First-principles data

Crystal, Symmetry, Case, Method, Remark, Result, experiment
CdI2-type HfS₂, -, -, rev-vdW-DF2, -, volume 22.0 Å³/atom, -
ZrIr2SSe5, Cm, at 1.5 GPa, optB86b-vdW, -, density of states within about 0.2 eV of the Fermi level 0.477 states/eV per atom, -
TaMoSe₂Te₂, P3m1, ε_biax = -0.8% in the (0001) plane, BEEF-vdW, -, "density of states within about 0.2 eV of the Fermi level 0.500 states/eV per atom; energy relative to the unstrained cell 1.805 meV/atom; mean in-plane stress, positive in tension -1.275 GPa", -
MgGa2Ge2, I4/mmm, -, GGA-PBEsol, -, formation energy 0.08 eV/atom, -
AgCu₃Ga₂, P3m1, -, HSE, -, theoretical band gap 0.00 eV, -
PbGe₂Si₂, Imm2, -, GGA-PBEsol, -, formation energy 0.22 eV/atom, -
MgPd2Ga, P4/mmm, -, HSE, -, lowest optical phonon at the zone centre (negative if imaginary) 107.0 cm⁻¹, -
ScZrRuIr, F4̄3m, -, HSE, -, density of states within about 0.2 eV of the Fermi level 0.155 states/eV per atom; shear modulus (Hill average) 102.9 GPa; Young's modulus (Hill average) 262.0 GPa; elastic constant C11 354.2 GPa; elastic constant C12 110.8 GPa; elastic constant C44 92.02 GPa, -
AuIn₅S₄Se₄, P4̄2m, -, r²SCAN, -, volume 27.3 Å³/atom, -
SrMgZnSi₂, I4̄m2, in the unit cell of SrAgZnSi₂, WC, -, density of states within about 0.2 eV of the Fermi level 0.244 states/eV per atom, -
CdZn₄Se₃Te₂, R3m, -, r²SCAN+rVV10, -, hole mass (harmonic mean over directions) 0.293 m_e, -
HfZr₂Ta₃Mn₆, Cmmm, -, GGA-PBEsol, doubtful: it relaxed to a cell whose proportions differ from the given one's by over 8%, density of states within about 0.4 eV of the Fermi level 0.861 states/eV per atom; spin polarisation near the Fermi level -16.37 %; shear modulus (Hill average) 84.49 GPa; Young's modulus (Hill average) 223.1 GPa; highest zone-centre vibration of the computed cell 271.1 cm⁻¹; largest spin moment on one atom 0.273 μB, -
PbN₃Cl, P2₁/m, -, HSE, -, theoretical smallest direct gap 3.866 eV, -
PtTiNb₂S₈, P3m1, "+2.4% (0001) biaxial strain, out-of-plane dimension fixed", LDA, -, "density of states within about 0.4 eV of the Fermi level 0.430 states/eV per atom; energy relative to the unstrained cell 13.69 meV/atom; mean in-plane stress, positive in tension 4.824 GPa", -
Cd₂MnS₃, P6₃mc, ε_biax = +2% in the (112̄0) plane, PET-OMat-S (machine-learned potential), not the ground state; without LO-TO splitting, highest zone-center phonon 299 cm-1, -
ZrHfAg, P4/nmm, -, HSE, without LO-TO splitting, highest zone-center phonon 178 cm-1, -
BaInZnGa₂, F222, -, r²SCAN+D3(BJ), -, density of states within about 0.4 eV of the Fermi level 0.301 states/eV per atom, -
CaCu₂Si, P6₃/mmc, -, PET-MAD-S 1.6 (machine-learned potential), -, lowest optical phonon at the zone centre (negative if imaginary) 54.36 cm⁻¹, -
BSi₂P, I4̄2d, -, RPA@r²SCAN, -, formation energy -0.22 eV/atom, -
LaYTa₂O₈, C2, -, MACE-MPA-0 (machine-learned potential), -, volume 13.3 Å³/atom, -
Zn4Se3Te, R3m, -, LDA, without LO-TO splitting, highest zone-center phonon 245 cm-1, -
BaCa₂LaNi, P4/mmm, -, HSE, -, theoretical band gap 0.00 eV, -
Al₇As₄Sb₃, R3m, -, r²SCAN, -, formation energy -0.43 eV/atom, -
RbY2TlTe4, P-6m2, -, SCAN+rVV10, -, hole mass (harmonic mean over directions) 0.537 m_e, -
In3Al4SbAs6, Cm, -, r²SCAN, -, density 4.687 g/cm³; mean distance to the nearest neighbour 2.514 Å; lattice constant a 18.28 Å; lattice constant b 4.183 Å; lattice constant c 10.22 Å; β of the conventional cell 111.8 °, -
MgHgZnTe₃, Cm, -, TASK, -, theoretical band gap 1.87 eV, -
Mo2CuAl, I4/mmm, -, r²SCAN, -, "resistivity times mean free path, ρλ (in the basal plane) 7.560 10⁻¹⁶ Ω m²; resistivity times mean free path, ρλ (along c) 14.56 10⁻¹⁶ Ω m²", -
Pd₃Si, Pm3̄m, -, GGA-PBEsol, -, lowest optical phonon at the zone centre (negative if imaginary) 29.33 cm⁻¹, -
ScVO4, Cmcm, -, r²SCAN, -, formation energy -3.16 eV/atom, -
Hf₃TaSe₆Te₂, P2/m, -, LDA, -, theoretical band gap 0.00 eV, -
Cd3ZnO4, Cmmm, -, HSE, -, theoretical smallest direct gap 0.888 eV, "Cd3ZnO4 (alloy, Fm-3m): optical gap 2.8 eV"
In₄PAsSb₂, Pmm2, pressurized to 1.5 GPa, r²SCAN+D3(BJ), -, volume 29.7 Å³/atom, -